UTaO4 (R-3m); r2SCAN+U (remark: the magnetic order is undecided); net moment: 0.50 μB per atom
Mg4Sb2S (R3m); r²SCAN; net moment: 0.00 μB per atom
CaScNTe (P4/nmm); HSE06; theoretical least direct gap: 2.19 eV; density: 4.28 g/cm³; energy above competing phases: 394 meV/atom
titanium tin silicide Ti5Sn2Si (I4/mcm), double counting: fixed, kelvin: 600; PBEsol+DMFT at 600 K with a fixed double counting, paramagnetic; paramagnet's gap by DMFT: 0.0 eV; mass enhancement by DMFT: 1.3; electronic heat capacity coefficient γ by DMFT, per formula unit: 17.0 mJ/(mol K²); paramagnet's largest lasting local moment along one axis by DMFT: 0.2 μB; largest instantaneous local moment along one axis by DMFT: 1.67 μB
barium yttrium copper telluride BaYCuTe3 (Cmcm); r²SCAN; volume: 31.6 Å³ per atom [expt.: volume 30.44 Å³/atom (diffraction)]
CuPS (Cmc2_1); HSEsol; net moment: 0.00 μB per atom
Ba2CoSbO6 (C2/c); PBEsol; theoretical band gap: 0.00 eV
lithium cobalt nitride LiCo3N (Pm-3m); r²SCAN; volume: 10.5 Å³ per atom